Computed values

Within DFT-PBEsol, GeBiSbSe4 (I-4m2) is found to have an average volume per atom of 26 Å³/atom. As measured, unstrained BaZrO3 (Pm-3m) has a volume of 14.73 Å³/atom (diffraction). cubic BaZrO3 (Pm-3m) (+4.5% biaxial strain in the (001) plane) was studied in AM05, where its average volume per atom equals 16 Å³/atom. Within DFT-PBE, CoPtNi2Si4 (Pm, No. 6) ((010) in-plane biaxial strain of +2%) is found to have a density of states N(E) averaged over approximately EF ± 0.4 eV of 0.308 states/eV per atom, an E(ε) − E(0) of 4.998 meV atom⁻¹ and an average in-plane normal stress (+ tensile, − compressive) of 3.064 GPa. ZrTiVN3 (P3m1, No. 156) was studied in PET-OMat-S (machine-learned potential), where its VRH shear modulus G equals 126.6 GPa, its E_Hill equals 323.9 GPa, its elastic tensor component C11 equals 382.9 GPa, its elastic tensor component C12 equals 137.6 GPa, its elastic tensor component C13 equals 195.1 GPa and its elastic tensor component C33 equals 389.6 GPa. Within DFT-PBEsol, layered LiNiO2 (R-3m) (+3.6% biaxial strain in the (0001) plane, other dimensions held) is found to have a net spin moment of 0.2 μB per atom. As measured, Co (Fm-3m) has a C12 of 160 GPa (298 K), a C44 of 92 GPa (298 K) and a Poisson's ratio of 0.337 (β (fcc), 298 K). As measured, Co (P63/mmc) has a longitudinal speed of sound of 5.88 km/s (293 K) and a transverse speed of sound of 3.04 km/s. As measured, Co (cubic close-packed (fcc), nanocrystalline, Fm-3m) has an ordered moment of 1.8 μB (film, 21.6 nm, for Co, 300 K, SQUID magnetometry). Within DFT-PBEsol, fcc Co is found to have an elastic tensor component C12 of 198.4 GPa, an elastic tensor component C44 of 169.0 GPa, a maximum site-projected spin moment of 1.732 μB, a Poisson's ratio (Voigt–Reuss–Hill average) of 0.289, a longitudinal sound velocity vl (polycrystalline) of 6.600 km s⁻¹ and a shear sound speed (polycrystalline) of 3.592 km s⁻¹. Within DFT-PBEsol, RuCuAl2 (Cmmm, No. 65) ((100) biaxial strain, ε∥ = -1.5%, ε⊥ = 0) is found to have a calculated E_gap of 0.0 eV. Within DFT-PBE, Ca2TiVO6 (P4/mmm) (at 6 GPa) is found to have a spin polarisation in the vicinity of the Fermi level of 39.89 %. ZnCo6P4 (P-6m2, No. 187) was studied in SCAN (remark: doubtful: it includes the strain energy of another functional's geometry), where its heat of formation equals -0.4 eV atom⁻¹. LiAgF2 (R-3m, No. 166) was studied in DFT-PBEsol, where its unit-cell parameter a equals 2.931 Å, its c equals 17.34 Å, its mass density equals 5.900 g cm⁻³ and its average nearest-neighbour interatomic distance equals 2.129 Å. KScHf2O6 (I-42m, No. 121) was studied in SevenNet-0 (machine-learned potential) (remark: without LO-TO splitting), where its highest Γ-point phonon frequency equals 797 1/cm. hexagonal diamond Si (P63/mmc) (+4.5% biaxial strain in the (0001) plane, other dimensions held) was studied in DFT (LDA), where its E(ε) − E(0) equals 54.89 meV atom⁻¹ and its average in-plane normal stress (+ tensile, − compressive) equals 8.911 GPa.